First-principles data

formula, space group, system, experiment, theory, remark, result
In2O3 in the amorphous phase, -, "O atom (bonded to 3 In; 3.27 Å from the defect) at an O vacancy (charge 0; the missing O was bonded to 3 In; nearest metals In at 1.5 Å, In at 1.8 Å, In at 3.0 Å, In at 3.6 Å and In at 3.7 Å)", -, LAK on r2SCAN geometries, such values missed their lab check; a learned potential made the glass, oxygen-17 quadrupolar coupling C_Q 4.45 MHz
C2H4* → CH2CH* + H* on Ir(111) precovered with 3.9 CH3C/nm², -, 1.03 nm² cell, -, rev-vdW-DF2, -, "breaking C-H bond distance at the TS 1.48 angstrom; imaginary frequency of the transition state (magnitude, rigid slab) 664 1/cm; net Bader charge of the adsorbate at the transition state -0.22 e; zero-point energy contribution to the forward activation barrier -0.13 eV"
the gas-phase reaction Hf(NMe2)3(OiPr) → Hf(NMe2)3(OH) + propene, -, -, -, transition-state theory on r2SCAN-D4//PBE0-D3(BJ), not checked against measurements, "log10 of the first-order rate coefficient at the high-pressure limit, in s⁻¹, at 200 °C -14.2; log10 of the first-order rate coefficient at the high-pressure limit, in s⁻¹, at 300 °C -9.3; log10 of the first-order rate coefficient at the high-pressure limit, in s⁻¹, at 400 °C -5.9"
Cu, Fm-3m, "(111) surface, unreconstructed", "work function 4.94 eV (fcc, (111) face, photoemission spectral width with He I)", RPBE on rescaled PBEsol geometries, not checked against measurements, work function Φ 4.56 eV
a free-standing (010) film of 6 cation layers cut from antipolar orthorhombic (Pbca) ZrO2, -, "indexed on a 10.1 × 5.3 × 5.1 Å cell, bare", -, r2SCAN+rVV10, this method missed its lab check, "cation interlayer relaxation Δd_1,2 vs. bulk (counted from the surface inward, top and bottom averaged) -4.2 %; cation interlayer relaxation Δd_2,3 vs. bulk (counted from the surface inward, top and bottom averaged) 0.5 %; cation interlayer relaxation Δd_3,4 vs. bulk (counted from the surface inward, top and bottom averaged) 0.3 %"
gaseous Hf(tBu)(OMe)2, -, name: (tert-butyl)dimethoxohafnium, -, ωB97M-V//ωB97X-D3(BJ), not checked against measurements, adiabatic electron affinity (EA_a) 0.37 eV
Ruddlesden–Popper (RP) compound Sr2TiO4, -, "(001) film at -0.5% biaxial strain, space group I4/mmm, the ideal Ruddlesden-Popper cell's axes a ≤ b, single domain at 0 K and fixed strain", -, LDA, the same calculation in r2SCAN+rVV10 missed its lab check, secant permittivity along the film normal between ±1 MV/cm 19.1; change in out-of-plane polarization from 0 to 1 MV/cm 1.60 μC/cm²; energy density ∫E dP on charging to 1 MV/cm along the surface normal 0.80 J/cm³
"In-Ga-Zn oxide (amorphous, 1:2:1 metal atomic ratio)", -, "Ga atom (neighbours O at 1.83, 1.87, 1.99 and 2.12 Å; H at 1.65 Å; nearest metal Zn at 2.72 Å; 1.65 Å from the defect) at interstitial H (charge -1; as H on metal; nearest metals Ga at 1.7 Å, In at 2.1 Å, In at 2.4 Å, Zn at 2.8 Å and In at 3.0 Å)", -, HSE06 ΔSCF on r2SCAN geometries, "not checked against measurements; a learned potential made the glass; usually not the lowest form at this charge; includes a lasting rearrangement of the glass; without the cell's charged background, about 0.2 eV higher per unit of positive charge", Ga 2p core-level shift (CLS) from the mean Ga binding energy in the pristine film -0.41 eV
Ru(CH2CHCCH2)(PhEt) adsorbed on Ru(10-15), -, PhEt: ethylbenzene, -, rev-vdW-DF2, "some starts fell apart, so it may be short-lived", minimum Ru(ads)-Ru(surf) bond distance 2.50 angstrom; shortest adsorbate-to-substrate C–Ru bond distance 2.16 angstrom; shortest adsorbate-to-substrate H–Ru bond distance 1.97 angstrom; d_max(Ru-C) within the adsorbate 2.28 angstrom; longest C–C bond in the adsorbed species 1.53 angstrom; intramolecular C–H bond length of the adsorbed species 1.15 angstrom
elementary step CHCHCHCHCH* → CHCHCH* + C2H2* on Si-terminated RhSi(011) in the MnP structure (b < a < c setting), -, -, -, harmonic transition-state theory on rev-vdW-DF2, this method missed its lab check on barriers, "log₁₀ of the forward rate constant kf (s⁻¹) at 200 °C 0.7; log₁₀ of the forward rate constant kf (s⁻¹) at 300 °C 3.0; log₁₀ of the forward rate constant kf (s⁻¹) at 400 °C 4.5; log10 of the reverse rate constant in s⁻¹ at 300 °C, per site at unit coverages 1.5"
CH occupying one tellurium site in suspended monolayer GaTe, -, -, -, rev-vdW-DF2, not checked against measurements, "formation energy when neutral (from graphite, H2 gas and solid Te) 2.33 eV"
clean (110) surface of tungsten, -, "reaction [C11H19O2]* + HfCp(NMe2)3 → NMe2* + [C11H19O2]Hf(C5H5)(NMe2)2* (HfCp(NMe2)3 = (cyclopentadienyl)tris(dimethylamido)hafnium) at a full inhibitor layer of 2,2,6,6-tetramethyl-3,5-heptanedione (enol) (bound by Hthd → C11H19O2* + ½ H2; 1.3 per nm²), 1.48 nm² cell", -, optB88-vdW//r2SCAN+rVV10, "not checked against measurements; from a constrained structure, not a true saddle", energy of the transition state with respect to the separated reactants 5.41 eV; activation barrier from the adsorbed state 6.34 eV
"trisilylamine adsorbed on dried amorphous SiO2, with strained, exposed Si and 1.4 free OH per nm²", -, "coverage 0.69 per nm², reacted: split into Si2NH6 (on Si) and SiH3 (on O), 1 Si-N bond opened", -, RPBE-D3//r2SCAN+rVV10, "the same calculation in r2SCAN+rVV10 missed its lab check; one small patch, and a learned potential made the glass; the surface is metastable, as it has a lower form; other products may be lower", energy change on reactive adsorption of the gas-phase molecule (negative if exothermic) -2.21 eV
second transition state in the aqueous cleavage of the Ge-O bond of Ge(OH)3-OSiH3 (a cluster model of SiGe's oxide) by H3PO4, -, "3 further explicit waters, etchant at 1 mol/L, associative path; at this point: H transfer", -, B3LYP-D4/C-PCM, -, distance between the central Ge and the leaving O 1.960 angstrom; magnitude of the imaginary wavenumber 549 1/cm
clean Si(001)-2×1, -, "band of the symmetric Si-H stretch of SiH3 bonded to Si (one mode per cell) at the reacting site after the step SiH4(g) → SiH3* + H* (at the two atoms of one dimer (bare Si and bare Si)), 2.4 nm² cell", -, PBEsol, the product may have lower forms, vibrational frequency in the harmonic approximation 2130 1/cm
Mo_i in a-SiCN:H ([H] = 39 at.%), -, Fermi level at mid-gap, -, HSE06 on r2SCAN geometries, not checked against measurements; the glass is a bond-switching model; no lower charge was tried, lowest-energy charge state 0.00 e
one carbon atom incorporated on the aluminum sublattice of Al3Sc at 2.5 Å below the Al/Sc-terminated (111) face, -, C relaxes off the site, -, BEEF-vdW on rescaled rev-vdW-DF2 geometries, the same calculation in rev-vdW-DF2 missed its lab check on pure metals, "E_sub (C from CH4(g) − 2 H2(g), Al to Al(s)) 3.28 eV; energy of segregation from the corresponding site 4.9 Å deep to this site (negative if favorable) -0.21 eV"
alpha-Al2O3, -, "Ba dopant on an Al site, charge -1, Ba relaxed off the site, no free-carrier scattering, 1e20 defects/cm³", -, r2SCAN + T-matrix and Boltzmann transport, this method missed its lab check on dopants that give free carriers; the defect's scattering is probably a little low, mean phonon-defect scattering rate at 2 THz (force-constant perturbation only) 0.89 ns⁻¹; mean phonon-defect scattering rate at 3 THz (force-constant perturbation only) 4.3 ns⁻¹; mean phonon-defect scattering rate at 4 THz (force-constant perturbation only) 14 ns⁻¹; mean phonon-defect scattering rate at 6 THz (force-constant perturbation only) 120 ns⁻¹; mean phonon-defect scattering rate at 8 THz (force-constant perturbation only) 210 ns⁻¹; mean phonon-defect scattering rate at 12 THz (force-constant perturbation only) 260 ns⁻¹
gaseous MoF3, -, name: molybdenum trifluoride, -, binary-encounter-Bethe (BEB) theory on Hartree-Fock orbitals with an ωB97M-V threshold, not checked against measurements; Hartree-Fock's electronic state may differ from DFT's, electron-impact total ionization cross section (TICS) at 70 eV 6.26 Å²; electron-impact total ionization cross section (TICS) at 100 eV 6.72 Å²; electron-impact total ionization cross section (TICS) at 200 eV 6.19 Å²; electron-impact total ionization cross section (TICS) at 500 eV 4.10 Å²; electron-impact total ionization cross section (TICS) at 1000 eV 2.61 Å²
splitting of surface-bound Mo(NH3)Cl3 into surface-bound Mo(NH3)Cl2 and one chlorine adatom on the (001) face of beta-Mo2N terminated by molybdenum and nitrogen, -, -, -, harmonic transition-state theory on RPBE//rev-vdW-DF2, -, "log₁₀ of the forward rate constant kf (s⁻¹) at 200 °C 12.6; log₁₀ of the forward rate constant kf (s⁻¹) at 300 °C 12.6; log₁₀ of the forward rate constant kf (s⁻¹) at 400 °C 12.6; log10 of the reverse rate constant in s⁻¹ at 300 °C, per site at unit coverages 10.2"
an In vacancy with added H near the interface of amorphous Al2O3 on bixbyite In2O3(001), -, 3.7 Å into the bixbyite In2O3 from interface 1, -, r²SCAN, one site in one model; a metastable level in HSE06; the same calculation in HSE06 missed its lab check, ε(+1/0) above EV of bixbyite In2O3 0.94 eV; ε(0/-1) above EV of bixbyite In2O3 0.33 eV; ε(-1/-2) above EV of bixbyite In2O3 0.64 eV
the reaction BHOC(CF3)(CHC(CF3)(O))* → hfac* + BH* on Rh(111), -, hfac: hexafluoroacetylacetonate, -, optB88-vdW//rev-vdW-DF2, the same calculation in rev-vdW-DF2 missed its lab check, activation energy (Ea) relative to the adsorbed reactant state 1.29 eV
clean TiN(100), -, "reaction Ru(chd)(CO)3 → C9H7O3Ru* + H* (by C-H scission, on the surface's metal atoms; Ru(chd)(CO)3 = tricarbonyl(1,3-cyclohexadiene)ruthenium) at a full inhibitor layer of pyridine (bound by pyridine → C5H4N* + ½ H2; 4.5 per nm²), 1.78 nm² cell", -, optB88-vdW//r2SCAN+rVV10, "not checked against measurements; from a constrained structure, not a true saddle", "energy of the transition state with respect to the separated reactants 2.98 eV; shift of the transition-state energy by the inhibitor, inhibited less uninhibited surface, each at its best site 3.15 eV"
reaction Al(CH3)3* → Al(CH3)2* + CH3* on Al-terminated θ-CuAl2(001) precovered with 1.6 hfac per nm², -, "1.83 nm² cell, hfac: hexafluoroacetylacetonate", -, harmonic transition-state theory on rev-vdW-DF2, "this method missed its lab check on clean surfaces' barriers; the surface itself rearranges; the barrier may be far too high, as the path may not begin at the reactant's lowest pose; the layer rearranges into a higher form than its reference, and a lower one may exist; may be too fast, as any rise to the separated fragments isn't counted", log₁₀ of the forward rate constant kf (s⁻¹) at 200 °C 7.8; log₁₀ of the forward rate constant kf (s⁻¹) at 300 °C 8.4; log₁₀ of the forward rate constant kf (s⁻¹) at 400 °C 8.8